| compound | symmetry | system | functional | remark | result | expt. |
|---|---|---|---|---|---|---|
| Al2NiB2 | P4/mbm, no. 127 | - | DFT (r2SCAN) | doubtful | C33 349.8 GPa | - |
| Al4ZnAs4S | R3m, no. 160 | -3.6% biaxial strain in the (0001) plane | hybrid DFT (HSE06) | - | εzz (z normal to the (0001) plane) 1.953 % | - |
| Cu4CoSi2S7 | C2 | - | DFT (PBEsol) | not the ground state | magnetic moment per atom 0.21 μ_B/atom | - |
| BaCrSe3 | Pm-3m | - | PET-OMat-S (machine-learned potential) | not the ground state | lowest zone-center optical phonon frequency (negative if imaginary) -117.2 cm^-1 | - |
| ordered Mg0.25Cd0.5Zn0.25Se | P-42m, no. 111 | - | hybrid DFT (HSE06) | - | formation enthalpy -0.94 eV/atom | - |
| RhMo3V4 | P4/mmm, no. 123 | - | PET-OMat-S (machine-learned potential) | - | C44 45.67 GPa; νH 0.368; isotropic aggregate VP 5.866 km/s; speed of sound (shear waves, polycrystal) 2.677 km/s; elastic-constant Debye temperature TD 369.6 K | - |
| TaAg8 | I4/mmm | at 6 GPa | DFT (r2SCAN) | - | cell volume per atom 16.7 Å^3/atom | - |
| Lu8O8H7F | R3m, no. 160 | at 15 GPa | hybrid DFT (HSE06) | - | cell volume per atom 10.8 Å^3/atom | - |
| AlCdH5 | Immm, no. 71 | - | optB88-vdW | without LO-TO splitting | ω_max(Γ) 1758 cm^-1 | - |
| MoZrHfTe6 | P3m1, no. 156 | - | rev-vdW-DF2 | - | cell volume per atom 27.7 Å^3/atom | - |
| RbKNaP | P63mc | - | SevenNet-l3i5 (machine-learned potential) | - | compression modulus 17 GPa | - |
| Ta4Ca3NaN8 | R-3m, no. 166 | - | PET-OMat-S (machine-learned potential) | - | cell volume per atom 12.1 Å^3/atom | - |
| In3Cd2ZnNb | C2/m, no. 12 | - | hybrid DFT (HSE06) | - | calculated VBM–CBM gap 0.00 eV | - |
| C16H4Cl4N4 | P-1, no. 2 | at 2 GPa | HSE06+D3 | - | calculated VBM–CBM gap 2.28 eV | - |
| Ag12In3Bi | Im-3m | -3.6% uniaxial strain along [001], other dimensions held | DFT (r2SCAN) | doubtful: the k-mesh, or the interpolation on it, may be too coarse | electronic DOS in a window of about ±0.4 eV centered on the Fermi energy 0.285 states/eV per atom | - |
| RhIrSi2 | P2_1/m, no. 11 | +1% biaxial strain in the (010) plane, other dimensions held | DFT (r2SCAN) | doubtful: the average over energy may be far from the value at the Fermi level itself, and can even change the other way | electronic DOS in a window of about ±0.2 eV centered on the Fermi energy 0.321 states/eV per atom | - |
| Al4InN2P3 | R3m, no. 160 | +2% biaxial strain in the (0001) plane, other dimensions held | hybrid DFT (HSE06) | - | calculated VBM–CBM gap 0.63 eV | - |
| Ru2VO6 | P-421m | - | DFT (LDA) | - | calculated VBM–CBM gap 0.00 eV | - |
| Al2Mg3S6 | R3, no. 146 | - | DFT (PBEsol) | - | hole effective mass mh* harmonically averaged over directions 1.888 m0; arithmetic mean of the Voigt and Reuss shear moduli 17.74 GPa; isotropic Young's modulus in the Voigt–Reuss–Hill (VRH) scheme 46.35 GPa; C11 61.09 GPa; C12 26.73 GPa | - |
| C14H18Ag2Cl4N2 | C2/m, no. 12 | +3% biaxial strain in the (001) plane, other dimensions held | HISS | doubtful | electron band mass 1.53 m0 | - |
| C22H19NOSe | P1, no. 1 | - | HISS | - | calculated VBM–CBM gap 3.48 eV | - |
| NiTe2 | Pa-3, no. 205 | - | PET-MAD-S 1.6 (machine-learned potential) | - | isotropic aggregate VP 3.919 km/s; speed of sound (shear waves, polycrystal) 2.067 km/s; elastic-constant Debye temperature TD 245.9 K | - |
| IrU | P2_1/c, no. 14 | +1.5% uniaxial strain along [010] | CHGNet 0.3.0 (machine-learned potential) | - | cell volume per atom 20.4 Å^3/atom | unstrained IrU (P21): volume = 20.57 Å³/atom (diffraction) |
| IrMgCsCl6 | P312, no. 149 | - | PBEsol+SOC | doubtful | electron band mass 4.20 m0 | - |
| Al3Mg | I4/mmm, no. 139 | on the lattice of VAl3 | PET-OMat-S (machine-learned potential) | - | compression modulus 131 GPa | - |
| C7H5NS5 | P-1 | -1% uniaxial strain along [100] | r2SCAN+D3(BJ) | - | E_strained − E_unstrained 0.216 meV per atom; σ (uniaxial, tension positive) -0.526 GPa | - |
| TiAuAg | I4mm | - | optB86b-vdW+SOC | - | magnetic moment per atom 0.15 μ_B/atom | - |
| Co6Al5Ga3 | Pm | Pm order with 42% unlike pairs | hybrid DFT (HSE06) | - | electronic DOS in a window of about ±0.4 eV centered on the Fermi energy 0.457 states/eV per atom | - |
| NaBiS2 | I41/amd | +1% uniaxial strain along [110] | HSE06@PBE | - | calculated VBM–CBM gap 1.18 eV | NaBiS2 (alloy, Fm-3m): band gap = 1.4 eV (nanostructure, optical absorption) |
| Cd2Be3S3Se2 | Imm2 | - | SCAN | doubtful: it includes the strain energy of another functional's geometry | formation enthalpy -0.89 eV/atom | - |
| AlInSe3 | Cmc2_1, no. 36 | - | vdW-DF-cx | - | electron band mass 0.17 m0 | - |
| Al3BAs3Sb | Amm2, no. 38 | - | DFT (r2SCAN) | - | calculated min. direct gap 1.044 eV | - |